Formula & Symmetry & System & observed & Method & Remark & Result \\
\hline
Al3InP3Sb & Pmm2, no. 25 & - & - & LDA & without LO-TO splitting & highest zone-center phonon 424 cm⁻¹ \\
AlMoTi2 & P4/mmm, no. 123 & - & - & MS2 & - & volume 16 Å³ per atom \\
AlNiF6 & R-3 & - & - & HSE06 & - & largest spin moment on one atom 2.390 μB \\
Ba2CuO3 & Immm, no. 71 & +1% uniaxial strain along [001] & - & r²SCAN & - & volume 17 Å³ per atom \\
Cd2Pb2S3Se & R-3m, no. 166 & - & - & PET-OMAD-S (machine-learned potential) & - & shear modulus (Hill average) 26.50 GPa; Young's modulus (Hill average) 69.69 GPa; elastic constant C11 93.66 GPa; elastic constant C12 43.49 GPa; elastic constant C13 49.88 GPa; elastic constant C33 91.20 GPa \\
Br6Li2PRb & R-3, no. 148 & - & - & LDA & - & hole mass (harmonic mean over directions) 2.018 m_e \\
Ge2H6NaRb & Pm, no. 6 & on the lattice of KNaGe2H6 & - & GGA-PBEsol & - & lowest optical phonon at the zone centre (negative if imaginary) 60.97 cm⁻¹; mean electronic relative permittivity 4.696; long-wavelength refractive index (mean over directions) 2.167 \\
AcN4PZn2 & I-42m, no. 121 & - & - & PET-MAD-S 1.6+D3(BJ) (machine-learned potential) & - & bulk modulus 168 GPa \\
AsBa2 & I4/mmm, no. 139 & -1.5% biaxial strain in the (100) plane & unstrained AsBa2 (I4/mmm): volume 38.07 Å³/atom (diffraction) & HSE03 & - & volume 37 Å³ per atom \\
MoS4VW & Cm, no. 8 & - & - & GGA-PBEsol & not the ground state & energy of mixing from VMo2S4 and VW2S4 in the C2/m structure -1.727 meV/atom; Poisson's ratio (Hill average) 0.183; longitudinal speed of sound in a polycrystal 5.356 km/s; transverse speed of sound in a polycrystal 3.336 km/s; elastic Debye temperature 440.8 K \\
AgCd2InS4 & Cm, no. 8 & - & - & r²SCAN & - & shear modulus (Hill average) 15.65 GPa; Young's modulus (Hill average) 43.04 GPa; Poisson's ratio (Hill average) 0.375; longitudinal speed of sound in a polycrystal 4.054 km/s; transverse speed of sound in a polycrystal 1.811 km/s \\
AuCu & Pm-3m, no. 221 & - & - & OFR2 & - & density of states within about 0.2 eV of the Fermi level 0.288 states/eV per atom; mean Fermi velocity 12.43 10⁵ m/s \\